Computed values

[optB86b-vdW] PbGe7 (space group P-4m2, tetragonal): lowest optical phonon at the zone centre (negative if imaginary) = 29.05 cm⁻¹
[mBJ] MgCd4SeTe4 (space group Imm2, orthorhombic): mean electron mass = 0.17 electron masses
[BEEF-vdW] BaAg2Si2 (space group I4/mmm, tetragonal), +2% biaxial strain in the (110) plane: lowest optical phonon at the zone centre (negative if imaginary) = 65.08 cm⁻¹
[DFT-LDA] ZnS (space group R3m, rhombohedral), +1.5% biaxial strain in the (0001) plane: volume = 19.1 Å³ per atom [experimental value: unstrained ZnS (P63mc): volume 19.81 Å³/atom (diffraction)]
[MACE-MPA-0 (machine-learned potential)] BaIrNiAg (space group R3m, rhombohedral): bulk modulus = 60 GPa
[HSE06 hybrid DFT] MnP-type NiSi, -2% uniaxial strain along [001]: volume = 11.7 Å³ per atom [experimental value: unstrained NiSi (Pnma): volume 12.09 Å³/atom (diffraction)]
[HSE06 hybrid DFT] Ba2YLuO5 (space group P1, triclinic): computed band gap = 4.03 eV
[rVV10] AgAuGe2Se2S4 (space group Cm, monoclinic): density of states within about 0.4 eV of the Fermi level = 0.430 states/eV per atom, highest zone-centre vibration of the computed cell = 383.7 cm⁻¹
[PET-OMAD-S (machine-learned potential)] Tl3SbSe3 (space group R3m, rhombohedral): shear modulus (Hill average) = 8.75 GPa, Young's modulus (Hill average) = 23.33 GPa, elastic constant C11 = 36.46 GPa, elastic constant C12 = 13.47 GPa, elastic constant C13 = 19.48 GPa, elastic constant C33 = 31.44 GPa
[HSE12s] TaNbWSi6 (space group Fmm2, orthorhombic): computed band gap = 0.00 eV
[r²SCAN+rVV10] Ni5PtB6 (space group Cm): volume = 9.1 Å³ per atom
[WC] Cd5ZnS4Se2 (space group Pmm2, orthorhombic): volume = 25.1 Å³ per atom
[DFT (PBEsol)] K5AuBi2 (space group R-3m, rhombohedral) (remark: without LO-TO splitting): top optical phonon = 146 cm⁻¹
[MACE-MPA-0 (machine-learned potential)] Sr4Ta2O9 (space group P63/m), on the lattice of Ca4Ta2O9: lowest optical phonon at the zone centre (negative if imaginary) = -31.94 cm⁻¹
[PET-OMAD-S (machine-learned potential)] CaIrGaAl (space group R3m): lowest optical phonon at the zone centre (negative if imaginary) = 115.0 cm⁻¹
[DFT (PBEsol)] Pd6GeSi2 (space group P-62m, hexagonal): volume = 14.2 Å³ per atom
[DFT (PBEsol)] ZrRuSe (space group F-43m, cubic), on the lattice of ZrRuTe: density of states within about 0.2 eV of the Fermi level = 0.264 states/eV per atom, mean Fermi velocity = 2.525 10⁵ m/s
[SevenNet-l3i5+D3(BJ) (machine-learned potential)] Cd6HgSe3Te4 (space group R3m) (remark: without LO-TO splitting): top optical phonon = 178 cm⁻¹
[SevenNet-0 (machine-learned potential)] AlSiS3 (space group P-31m, trigonal): elastic constant C44 = 28.56 GPa, highest zone-centre vibration of the computed cell = 451.2 cm⁻¹, Poisson's ratio (Hill average) = 0.276, longitudinal speed of sound in a polycrystal = 6.435 km/s, transverse speed of sound in a polycrystal = 3.582 km/s, elastic Debye temperature = 437.0 K
[DFT-LDA] NaTiFeBiO6 (space group R3, rhombohedral) (remark: doubtful: it includes the strain energy of another functional's geometry): energy of formation = -2.04 eV per atom
[r2SCAN meta-GGA] KNaLi2Be4Sb2P2 (space group Cm, monoclinic): energy of formation = -0.41 eV per atom
[r2SCAN meta-GGA] SnGe3Si6 (space group Imm2), +3% biaxial strain in the (100) plane: longest distance from Ge to its first shell of neighbours = 2.634 Å, strain normal to the (100) plane = -1.145 %
[r2SCAN meta-GGA] ZnTe (space group F-43m, cubic), +1.5% shear strain between [110] and [001]: mean lattice thermal conductivity at 300 K = 19.73 W/(m K), mean lattice thermal conductivity at 300 K with a single isotope of each element = 20.66 W/(m K) [experimental value: unstrained ZnTe (F-43m): thermal conductivity 18 W/(m K) (300 K)]
[r2SCAN meta-GGA] LaAu2Sn2 (space group I4/mmm, tetragonal), on the lattice of LaAu2Ge2: lowest optical phonon at the zone centre (negative if imaginary) = -53.27 cm⁻¹